formula	space group	case	functional	remark	result	observed
TiCr2Ga6	C222	-	PBE	-	density of states within about 0.2 eV of the Fermi level 0.851 states/eV per atom; spin polarisation near the Fermi level -38.42 %; largest spin moment on one atom 2.764 μB	-
Nb3AsP2	C2	-	r2SCAN	doubtful: the k-mesh, or the interpolation on it, may be too coarse	shortest distance from As to its first shell of neighbours 2.590 Å	-
PtPdSe2S2	-	sheet, +1.6% biaxial strain in its plane	HSE06	-	computed band gap 1.84 eV	-
SmNiCd4	Cmcm	-	PBE	-	volume 22.1 Å³ per atom	-
NbWSe3Te	P3m1	-1% biaxial strain in the (0001) plane	rev-vdW-DF2	-	volume 22.0 Å³ per atom	-
ordered Sc0.25Ga0.25Al0.5N	Pm	-	rev-vdW-DF2	-	computed band gap 2.82 eV	-
MoS2 (molybdenum disulfide)	-	two-dimensional structure	BLYP	-	computed band gap 1.29 eV	-
Pt3Pd4NiSi8	Pm	+3% uniaxial strain along [100]	LDA	-	density of states within about 0.4 eV of the Fermi level 0.260 states/eV per atom; energy relative to the unstrained cell 7.513 meV/atom; uniaxial stress, positive in tension 5.571 GPa	-
Li6CdIn5	P3m1	-0.8% biaxial strain in the (0001) plane	PBEsol	-	lattice constant a 4.697 Å; lattice constant c 11.70 Å; density 5.406 g/cm³; mean distance to the nearest neighbour 2.851 Å; shortest distance from Cd to its first shell of neighbours 2.811 Å; longest distance from Cd to its first shell of neighbours 2.879 Å	-
TaVO5	P2/m	+2% biaxial strain in the (001) plane	PBEsol	-	volume 16.1 Å³ per atom	unstrained TaVO5 (Pnma): volume = 16.19 Å³/atom (diffraction)
ordered Ga1.5Al0.5O3	Cm	-	GW (G₀W₀@PBE)	-	computed band gap 4.40 eV	Ga1.5Al0.5O3 (alloy, monoclinic beta, C2/m): band gap = 5.15 eV (film, XPS energy loss onset)
rock-salt magnesium sulfide	Fm-3m	-	HSE06@PBE	-	computed band gap 3.86 eV	-
ZrSi (zirconium monosilicide)	Cmmm	-	LDA	-	density 5.755 g/cm³; mean distance to the nearest neighbour 2.725 Å; lattice constant a 3.869 Å; lattice constant b 4.637 Å; lattice constant c 3.838 Å; mean distance from the Zr site to its 12 nearest neighbours 2.918 Å	ZrSi (phase not stated): density = 5.65 g/cm³ (X-ray density)
B2 AuZn	-	-	LDA	-	density of states within about 0.2 eV of the Fermi level 0.234 states/eV per atom; mean Fermi velocity 14.65 10⁵ m/s; shear modulus (Hill average) 25.72 GPa; Young's modulus (Hill average) 73.24 GPa; elastic constant C11 167.8 GPa; elastic constant C12 155.6 GPa	C11 = 147.4 GPa (single crystal, experiment), C12 = 126.3 GPa (single crystal, ultrasonic pulse echo)
Co3GeSi4	R3	-	PBEsol	-	density 6.262 g/cm³; mean distance to the nearest neighbour 2.349 Å; lattice constant a 6.134 Å; lattice constant c 8.832 Å; mean distance from the Ge site to its 13 nearest neighbours 2.675 Å	-
TaSiC2	P3m1	-3.6% uniaxial strain along [0001], other dimensions held	SevenNet-l3i5 (machine-learned potential)	-	energy relative to the unstrained cell 18.51 meV/atom; uniaxial stress, positive in tension -13.89 GPa	-